DFT results

compound & space group & case & functional & volume per atom [Å3/atom] & experimental value \\
\hline
BaCd$_{2}$PSb & P3m1 & - & GGA-PBEsol & 28.3 & - \\
TiS$_{3}$ (titanium trisulfide) & P2$_{1}$/m & - & r2SCAN+rVV10 & 18.6 & volume = 18.12 Å³/atom (293 K, diffraction) \\
Li$_{5}$PS$_{4}$Cl$_{2}$ & Amm2 & +1% (001) biaxial strain & r²SCAN & 18.6 & - \\
GaAl3N4 & Cm & +1% biaxial strain in the (001) plane & PBE+D3 & 10.9 & - \\
Sb$_{2}$S$_{3}$ (antimony(III) sulfide) & C2/c & under 2 GPa pressure & PBE+D3(BJ) & 22.2 & Sb2S3 (Pnma) at ambient pressure: volume = 24.41 Å³/atom (diffraction) \\
Pt3PdGeSi3 & Pm & -0.5% biaxial strain in the (010) plane & PET-MAD-S 1.6 (machine-learned potential) & 15.3 & - \\
ordered PtGe$_{0.25}$Si$_{0.75}$ & Pm & - & GGA-PBEsol & 15.3 & - \\
Ca$_{3}$HgO$_{4}$ & P4/mmm & - & SevenNet-l3i5 (machine-learned potential) & 14.4 & - \\
Sr$_{2}$HfZrO$_{6}$ & Fm$\bar{3}$m & under 10 GPa pressure & GGA-PBEsol & 13.3 & - \\
CdSnSSe & P4/mmm & at 3 GPa & GGA-PBE & 23.1 & - \\
SiO$_{2}$ (silicon dioxide) & P6$_{2}$22 & - & PBEsol+D3(BJ) & 13.6 & volume = 13.23 Å³/atom (diffraction) \\
hcp rhenium & P6$_{3}$/mmc & - & GGA-PBEsol & 14.6 & volume = 14.71 Å³/atom (diffraction) \\
MgI$_{2}$ (magnesium iodide) & R$\bar{3}$m & - & PBE+D3 & 34.9 & MgI2 (P-3m1): volume = 34.18 Å³/atom (150 K, diffraction) \\
RuGe & Pm$\bar{3}$m & - & GGA-PBEsol & 13.8 & - \\
ordered Ga$_{0.5}$Al$_{0.5}$Sb & P3m1 & - & GGA-PBEsol & 29.0 & - \\
L12 ScPt3 & Pm-3m & - & r²SCAN & 15.8 & volume = 15.45 Å³/atom (diffraction) \\